DFT results

At the HSE06 hybrid DFT level, K₄Ba₄Bi₄HfSn₃O₂₄ in I4mm, #107 shows a calculated band gap with spin-orbit coupling of 0.81 eV.
At the r2SCAN meta-GGA level, AlHfF7 in Pnma shows a bulk modulus of 100 GPa.
According to r2SCAN meta-GGA, the (20-3) surface of HfTi2Ni2 in C2/m (no spin) has a work function of 3.48 eV.
According to r2SCAN meta-GGA, a (011) slab of Cs₈(NO₂)(N₃)₇ in Pc, #7 has a surface energy of 0.16 J/m².
According to r2SCAN meta-GGA, a (101) slab of NbCuAlSi in Pmmm, #47 has a surface energy of 1.44 J/m².
At the r2SCAN+rVV10 level, KMnO4 in Pnma shows a volume of 15.0 Å³ per atom. Experimentally, KMnO4 (Pnma) has a volume of 16.20 Å³/atom (diffraction).
According to r2SCAN meta-GGA, Cs₂SnSe₃ in C2/m, #12 has an energy of formation of -1.11 eV per atom.
According to r2SCAN+rVV10, Cd₂SeS in P2₁3, #198 has an energy of formation of -0.68 eV per atom.